SnPtS2Se2 (Pm) by HSE06@PBE => computed largest Eg near the Fermi energy 1.230 eV, computed E_LUMO − E_HOMO 1.230 eV
Ag9In2Sn (P2/m), Mg substituting for Ag (site 4 of 4), 1 in 18 by PET-OMAD-S (machine-learned potential) => substitution energy E_sub -0.50 eV
Sb2S3 (R-3m), nanosheet, thickness of 2 layers by PBE+D3(BJ) => electron affinity (EA) 5.11 eV
Pd3Pt3Ga2 (Fmmm) by vdW-DF-C09 (remark: doubtful: it includes the strain energy of another functional's geometry) => formation enthalpy -0.43 eV/atom
Hf2TiC3 (P-3m1), neutral Ti monovacancy, 24-atom supercell by PBE => density of states within about 0.4 eV of the Fermi energy 0.290 states/eV per atom
GeSiO4 (Pmn2_1), (100)-oriented surface, 5.6 Å thin film by PBEsol => computed band gap Eg 2.78 eV
wurtzite CdTe (P63mc), (10-10) surface, 7.9 Å film by PBEsol => ionization potential 5.18 eV [measured: CdTe (F-43m): ionisation energy 5.78 eV]
3R-MoTe2, nanosheet, thickness of 3 layers by rVV10 (remark: doubtful) => electron affinity (EA) 4.13 eV [measured: MoTe2 (P63/mmc): electron affinity 4.14 eV (film, 5.6 nm, UPS valence edge combined with the Tauc gap)]
CoCu (Pmmn) by MEAM (force field) => lowest zone-center optical phonon frequency (negative if imaginary) 127.2 cm-1
FeB (Pnma) by LDA => density of states within about 0.2 eV of the Fermi energy 0.813 states/eV per atom, spin polarization near EF -78.74 %, maximum site-projected spin moment 1.070 μB [measured: ordered moment 1.1 μB (for Fe, 4 K, magnetisation)]
FeSe (P4/nmm) by LDA (remark: doubtful: it includes the strain energy of another functional's geometry) => formation enthalpy -0.34 eV/atom [measured: formation enthalpy -75.3 kJ/mol (298 K)]
Ga3AsP2O12 (C2) by PBEsol => B0 36 GPa